orthorhombic TiTa₃B₄ (#25) was studied in DFT-r2SCAN, where its volume per atom equals 11.0 Å³/atom.
Within r2SCAN+rVV10, tetragonal TlNd₄Te₃ (#139) is found to have a volume per atom of 31.9 Å³/atom.
Within r2SCAN+rVV10, Zr3Ti2Ga3 (P63/mcm) is found to have a volume per atom of 18.5 Å³/atom. Measurements on it find a volume of 18.94 Å³/atom (diffraction).
Within r2SCAN+rVV10, cubic ordered Hf₀.₅Zr₀.₅Os (#225) is found to have a volume per atom of 17.1 Å³/atom.
cubic ordered In₀.₈₇₅Al₀.₁₂₅Sb (#216) was studied in r2SCAN+rVV10, where its volume per atom equals 33.9 Å³/atom.
cubic SrW₄O₁₂ (#229) was studied in r2SCAN+U, where its volume per atom equals 13.4 Å³/atom.
cubic Ca₆PbO₈ (#225) was studied in DFT-HSE06, where its volume per atom equals 14.7 Å³/atom.
Within DFT-r2SCAN, orthorhombic Ca₄Ag₃Zn (#25) is found to have a volume per atom of 26.6 Å³/atom.
Within r2SCAN+rVV10, Zn2Sn2Sb3N (C2) is found to have a volume per atom of 25.4 Å³/atom.
monoclinic V₄₇WN₂₄ (#8) was studied in DFT-r2SCAN, where its volume per atom equals 10.4 Å³/atom.
LiNbO2 (P63/mmc) was studied in DFT-HSE06, where its volume per atom equals 9.4 Å³/atom. Measurements on it find a volume of 9.66 Å³/atom (diffraction).
Within r2SCAN+rVV10, orthorhombic Cu₃InO₆ (#65) is found to have a volume per atom of 10.3 Å³/atom.
Within DFT-r2SCAN, Mg32Nb15SbO72 (P3) is found to have a volume per atom of 10.8 Å³/atom.
Li2HgSnTe4 (I-42m) was studied in r2SCAN+rVV10, where its volume per atom equals 32.4 Å³/atom.
tetragonal CaMg₈ (#139) was studied in DFT-r2SCAN, where its volume per atom equals 24.4 Å³/atom.
Sm3AgN (Pm-3m) was studied in DFT-r2SCAN, where its volume per atom equals 23.6 Å³/atom.